First-principles data

With mBJ, we obtain for PbZn2O3 [Immm] an electron band mass of 0.77 m0. Calculations on orthorhombic ordered In0.75Ga0.25As0.5Sb0.5 [Pmm2, No. 25] with PBEsol yield a volume of 29.9 Å³/atom. Calculations on monoclinic C10H6O6 [C2/c, No. 15] (under an applied pressure of 3 GPa) with r2SCAN+D3(BJ) yield a lowest optical phonon frequency at Γ (imaginary shown as negative) of 75.71 cm⁻¹. Calculations on SO3 [P-421c] (at 2 GPa) with r2SCAN+D3(BJ) yield a volume of 12.0 Å³/atom. Measurements on SO3 (Pna21) at ambient pressure find a volume of 14.34 Å³/atom (diffraction). With mBEEF, we obtain for trigonal ZrY2C3 [P-3m1, No. 164] an electronic density of states near the Fermi level (within about 0.2 eV) of 0.594 states/eV per atom. With r²SCAN, we obtain for monoclinic Bi2Te3O10 [C2/c, No. 15] ((001) biaxial strain, ε = -1.5%) an electron band mass of 2.24 m0. Calculations on cubic IrMnMoGe [F-43m, No. 216] (+2% axial strain along [001] at fixed cross-section) with PBEsol (remark: doubtful) yield an electronic density of states near the Fermi level (within about 0.2 eV) of 0.349 states/eV per atom, a mean magnitude of the group velocity on the Fermi surface of 3.266 10⁵ m/s, a spin polarisation of the electronic states near the Fermi level of 46.71 %, a largest atomic spin magnetic moment of 2.682 μB, a magnetocrystalline anisotropy energy (positive for an easy axis) of 0.045 meV per atom and a magneto-crystalline anisotropy energy (MAE) per volume (positive values favour an easy axis) of 0.515 MJ/m³. Calculations on monoclinic Pt5Mn3 [P2/m, No. 10] ((001) biaxial strain, ε = +1%) with PET-OMat-S (machine-learned potential) yield a strain energy per atom of 2.609 meV per atom and a mean in-plane normal stress in the tension-positive convention of 2.858 GPa. Calculations on Sr2FeTaO6 [Fm-3m] with HSE06 yield a largest atomic spin magnetic moment of 4.238 μB. Calculations on Sr2Zn3Ga4Si [P-4m2] with r²SCAN yield a cell length a of 4.320 Å, a length of lattice vector c of 10.75 Å, a density of 5.612 g/cm^3, a ⟨dNN⟩ of 2.705 Å, a shortest Ga nearest-neighbour distance of 2.526 Å and a maximum distance from Ga to its first-shell neighbors of 2.588 Å. Calculations on Pt5CdSi [P4/mmm] with optB88-vdW (remark: without LO-TO splitting) yield a highest-frequency Γ mode without LO–TO splitting of 348 cm⁻¹. Calculations on trigonal Sn6Ge5Si [P3m1, No. 156] ((0001) biaxial strain, ε = -1.6%) with PBEsol yield an electronic density of states near the Fermi level (within about 0.4 eV) of 0.215 states/eV per atom and a mean in-plane normal stress in the tension-positive convention of -1.608 GPa. With PBEsol, we obtain for TiZr3O8 [P-4m2] a formation enthalpy of -3.38 eV per atom. Calculations on tetragonal InCoRh2 [I4/mmm, No. 139] with SevenNet-l3i5 (machine-learned potential) (remark: doubtful: it relaxed to a cell whose proportions differ from the given one's by over 8%) yield a formation enthalpy of -0.10 eV per atom. Calculations on tetragonal TiCaO3 ((001) biaxial strain, ε = -3%) with mBJ yield a computed bandgap energy of 3.37 eV. Experiment gives unstrained TiCaO3 (Pnma) a band gap of 3.5 eV (powder). Calculations on Pb2H7NS [Cc] with rVV10 yield a hole effective mass mh* harmonically averaged over directions of 0.894 m0. With PBEsol, we obtain for trigonal PdCo2 [P-3m1, No. 164] a net magnetization of 1.23 Bohr magnetons per atom. With SevenNet-l3i5 (machine-learned potential), we obtain for tetragonal MoTa8 [I4/mmm, No. 139] a lowest optical phonon frequency at Γ (imaginary shown as negative) of 67.68 cm⁻¹. Calculations on tetragonal CO2 [P42/mnm, No. 136] (under an applied pressure of 2 GPa) with r2SCAN+rVV10 yield a volume of 11.9 Å³/atom. Measurements on CO2 (Pa-3) at ambient pressure find a volume of 14.82 Å³/atom (150 K, diffraction). Calculations on rhombohedral Al2NP [R3m, No. 160] ((10-10) biaxial strain, ε = +0.8%) with r2SCAN+D3(BJ) yield a strain energy per atom of 1.541 meV per atom and a mean in-plane normal stress in the tension-positive convention of 2.184 GPa. With PBEsol, we obtain for orthorhombic ordered Cd0.6Mg0.4Se0.8Te0.2 [Imm2, No. 44] a lowest optical phonon frequency at Γ (imaginary shown as negative) of 33.25 cm⁻¹. With HSE06, we obtain for tetragonal ZnCuAu2 [P4/mmm, No. 123] an electronic density of states near the Fermi level (within about 0.2 eV) of 0.222 states/eV per atom. Calculations on orthorhombic Al2GaIn3Sb6 [C222, No. 21] with PBEsol yield a formation enthalpy of -0.09 eV per atom. Calculations on tetragonal NbHfN [P4/nmm, No. 129] with PBEsol yield a formation enthalpy of -1.21 eV per atom.